Calculated properties

crystal & symmetry & case & theory & V/N [Å3/atom] & experimental value \\
\hline
As2 Li1 Ti6 & P-62m & - & r2SCAN meta-GGA & 15.8 & - \\
Hf6Nb2WIn3 & Cmmm & - & r2SCAN meta-GGA & 20.6 & - \\
brookite titanium dioxide & Pbca & uniaxially strained by +0.8% along [001] & r2SCAN meta-GGA & 10.8 & unstrained TiO2 (Pbca): volume 10.72 Å³/atom (diffraction) \\
Bi4 Ga5 In1 N1 P1 & Pmm2 & - & r2SCAN meta-GGA & 26.4 & - \\
As5 B3 Ga1 In1 & Cm & - & MACE-MPA-0 (machine-learned potential) & 18.2 & - \\
CsIn4I5 & I4/m & - & vdW-DF3-opt2 & 44.2 & - \\
Nb2 Si1 & P-62m & - & r²SCAN+SOC & 16.5 & - \\
pyrochlore lutetium titanate & - & uniaxially strained by +0.5% along [001] & r2SCAN meta-GGA & 11.4 & - \\
Zn2STe & P-4m2 & - & r2SCAN meta-GGA & 23.8 & - \\
Au1 La1 Ni1 Zn1 & R3m & - & TM & 19.7 & - \\
Cs2 H2 S1 & I4/mmm & - & DFT-LDA & 24.1 & - \\
ScPtLi2 & P4/mmm & at 10 GPa & HSE06 hybrid DFT & 15.0 & - \\
N4 Ti1 Zn2 Zr1 & P2/m & - & HSE06 hybrid DFT & 10.5 & - \\
F1 In1 O3 Se1 & P2$_1$/m & - & HSE06 hybrid DFT & 15.1 & - \\
Cd3 S1 Te4 Zn2 & Cm & biaxial ε$_∥$ = -2.4%, (010) plane & r2SCAN meta-GGA & 29.5 & - \\
alpha-silver gallium oxide & - & biaxial ε$_∥$ = -3%, (0001) plane & LAK & 11.9 & unstrained AgGaO2 (Pna21): volume 13.59 Å³/atom (293 K, diffraction) \\